Simulation summary

Within r²SCAN+rVV10, 3R-TaSe2 (space group R3m) is found to have a V/N of 22.4 Å^3/atom. Experiment gives TaSe2 (P63/mmc) a volume of 21.58 Å³/atom (diffraction). rhombohedral Li5BiS4 (space group R-3m) was studied in r2SCAN, where its V/N equals 18.5 Å^3/atom. Within PBE, rhombohedral Mn2Ni3Pt3 (space group R-3m) is found to have a net magnetic moment μ of 1.21 μB/atom. orthorhombic LiFe2Cl6 (space group Fdd2) was studied in r²SCAN+rVV10, where its ρ equals 2.95 g/cm3 and its E_coh per atom equals 3.54 eV atom⁻¹. Within r2SCAN, γ-MnP4 is found to have a V/N of 14.5 Å^3/atom. In experiments on MnP4 (P-1), the volume is 14.60 Å³/atom (diffraction). Within r2SCAN, rhombohedral Li5PSe (space group R3m) is found to have a net magnetic moment μ of 0.00 μB/atom. rhombohedral GaSiTe (space group R-3m) was studied in r²SCAN+D4, where its V/N equals 26.7 Å^3/atom. Within r²SCAN+rVV10, tetragonal KBaAg2Te4 (space group P4mm) is found to have a net magnetic moment μ of 0.00 μB/atom.